With SevenNet-l3i5 (machine-learned potential), we obtain for HfMn$_{2}$P$_{2}$ in I4/mmm (remark: doubtful: it relaxed to a cell whose proportions differ from the given one's by over 8%) a volume of 13.5 Å³ per atom. Calculations on AgCuSe$_{2}$ in P2$_{1}$/c with DFT-PBEsol yield a volume of 19.5 Å³ per atom. Calculations on GePb11 in P31m with DFT (r2SCAN) yield a volume of 40.1 Å³ per atom. With DFT (r2SCAN), we obtain for Cu$_{4}$ZnHgSn$_{2}$Se$_{6}$Te$_{2}$ in Cm (+1.5% uniaxial strain along [010]) a volume of 25.4 Å³ per atom. Calculations on Ga$_{2}$S$_{2}$Te in Immm with DFT (r2SCAN) yield a volume of 23.0 Å³ per atom. Calculations on Mg$_{7}$S$_{2}$Te$_{5}$ in R3m with DFT-PBEsol yield a volume of 30.0 Å³ per atom. With GFN1-xTB (tight binding), we obtain for zirconium trisulfide in Cmcm (at 4.5 GPa) (remark: doubtful: it relaxed to a cell whose proportions differ from the given one's by over 8%) a volume of 17.9 Å³ per atom. Calculations on palladium (+1.5% biaxial strain in the (111) plane) with GFN1-xTB (tight binding) yield a volume of 15.9 Å³ per atom. Experimentally, unstrained Pd (Fm-3m) has a volume of 14.71 Å³/atom (diffraction). With PET-OMat-S (machine-learned potential), we obtain for B$_{4}$BiAsSb$_{2}$ in Amm2 (-1.6% biaxial strain in the (001) plane) a volume of 17.5 Å³ per atom. With EAM (force field), we obtain for Ni3Au4 in I4/mmm (+1.2% uniaxial strain along [100]) a volume of 14.5 Å³ per atom. With DFT (r2SCAN), we obtain for SrPd$_{2}$Si$_{2}$ in P4/nmm a volume of 18.5 Å³ per atom. With DFT (r2SCAN), we obtain for Ta$_{9}$Ir in C2/m a volume of 17.6 Å³ per atom. Calculations on Hg$_{4}$ZnSeTe$_{4}$ in R3m (+1% uniaxial strain along [0001]) with GAM yield a volume of 36.7 Å³ per atom. With DFT (r2SCAN), we obtain for Sc$_{6}$AsP$_{4}$Bi in C2/m a volume of 20.4 Å³ per atom. Calculations on Li$_{2}$Ta$_{2}$Se$_{3}$S in P3m1 with DFT-PBEsol yield a volume of 17.0 Å³ per atom. Calculations on Y$_{3}$CuSe$_{6}$ in P-1 with PET-MAD-S 1.6 (machine-learned potential) yield a volume of 25.4 Å³ per atom.